DFT results

We ran SevenNet-l3i5 (machine-learned potential) on CrMnAs2 (P-3m1, #164) and found that its formation enthalpy is -0.3 eV atom⁻¹.
When SnPt2S6 (P-3m1, #164) is calculated with PBE+D3(BJ), the minimum optical phonon frequency ω_min at the Γ point (imaginary modes negative) is 30.42 1/cm.
When cubic CsCdCl3 (+3% biaxial strain in the (001) plane, other dimensions held) is calculated with GGA-PBEsol, the minimum optical phonon frequency ω_min at the Γ point (imaginary modes negative) is 43.06 1/cm, the direction-averaged optical dielectric constant is 3.526, the zero-frequency electronic refractive index (directional average) is 1.878 and the double refraction (n_e − n_o) is 0.002. When unstrained CsCdCl3 (P63/mmc) is measured, the refractive index is 1.75 (at 589 nm, along c, grain immersion in white light).
We ran SevenNet-l3i5 (machine-learned potential) on PtCo2Al6 (P4/mmm, #123) (at 8 GPa) and found that its volume is 15 Å3/atom.
We ran GGA-PBEsol on B5AlSb6 (P3m1, #156) (remark: without LO-TO splitting) and found that its highest Γ-point phonon frequency is 599 1/cm.
When PdCuAuSn (Pmm2, #25) (on the lattice of PdCuNiSn) is calculated with GGA-PBEsol, the mean nearest-neighbor separation is 2.659 Å and the Au-site bond length averaged over the 12 nearest neighbours is 2.718 Å.
We ran GFN1-xTB (tight binding) on SnSi3CGe3 (Cm) (+2.4% uniaxial strain along [001]) and found that its volume is 21 Å3/atom.
When Ge2O3H2 (R-3) is calculated with HSE06@PBE, the computed lowest direct bandgap is 6.375 eV.
We ran MACE-MPA-0 (machine-learned potential) on ZrVN2 (P4/mmm, #123) (remark: not the ground state) and found that its bulk modulus B is 230 GPa.
When WGeSi (I4mm) is calculated with PET-OMat-S (machine-learned potential), the bulk modulus B is 189 GPa.
We ran PET-OMat-S (machine-learned potential) on AgLiS (Cmcm, #63) (remark: doubtful: it relaxed to a cell whose proportions differ from the given one's by over 8%; without LO-TO splitting) and found that its highest Γ-point phonon frequency is 391 1/cm.
We ran GGA-PBEsol on TaN (P6_3/mmc, #194) and found that its volumetric mass density is 15.47 g/cc, its mean nearest-neighbor separation is 2.198 Å, its length of lattice vector a is 2.945 Å, its c is 5.572 Å and its Ta-site bond length averaged over the 6 nearest neighbours is 2.198 Å. In experiments on it, a = 3.048, c = 4.918 Å (diffraction). In experiments on TaN (hexagonal), the density is 14.36 g/cm³ (X-ray density).
We ran DFT-LDA on Li5GeP3 (C2/c, #15) (remark: doubtful: it includes the strain energy of another functional's geometry) and found that its formation enthalpy is -0.5 eV atom⁻¹.
When VSiC2 (P3m1, #156) is calculated with r²SCAN, the formation enthalpy is -0.1 eV atom⁻¹.
When Cu (I4/mmm, #139) is calculated with GFN1-xTB (tight binding), the structural energy difference ΔE relative to the bcc phase is -4.11 meV atom⁻¹.
When GaAl2PAs2 (P3m1, #156) (-2.4% biaxial strain in the (0001) plane) is calculated with PET-MAD-S 1.6 (machine-learned potential), the volume is 21 Å3/atom.
We ran GGA-PBE on In2Si2O7 (Fd-3m) (on the lattice of In2Ge2O7) (remark: doubtful) and found that its harmonic mean of the directional hole effective masses is 1.838 m_e.
When CdIn2Se2Te2 (Ama2) is calculated with MACE-MPA-0 (machine-learned potential), the volume is 34 Å3/atom.
We ran GGA-PBE on La6CdInC2 (P4/mmm, #123) (+1.6% biaxial strain in the (110) plane) and found that its electronic DOS in a window of about ±0.2 eV centered on the Fermi energy is 0.935 states/eV per atom.
When Ti2Ni2GaP (R3m, #160) is calculated with GGA-PBE, the computed VBM–CBM gap is 0.5 eV.
We ran PET-MAD-S 1.6 (machine-learned potential) on Ba3ZrTi2O9 (Pmm2, #25) (+2.25% shear strain between [100] and [010]) and found that its strain-induced change in total energy is -0.888 meV atom⁻¹ and its shear stress is 2.313 GPa.
When CuGeO2 (P4/nmm) is calculated with GGA-PBE, the volume is 15 Å3/atom.
When ZrTa3C4 (Pmm2) is calculated with DFT-LDA (remark: doubtful: it includes the strain energy of another functional's geometry), the formation enthalpy is -0.2 eV atom⁻¹.
We ran GGA-PBE on Nb4Ni3P8 (P-4m2) and found that its formation enthalpy is -0.6 eV atom⁻¹.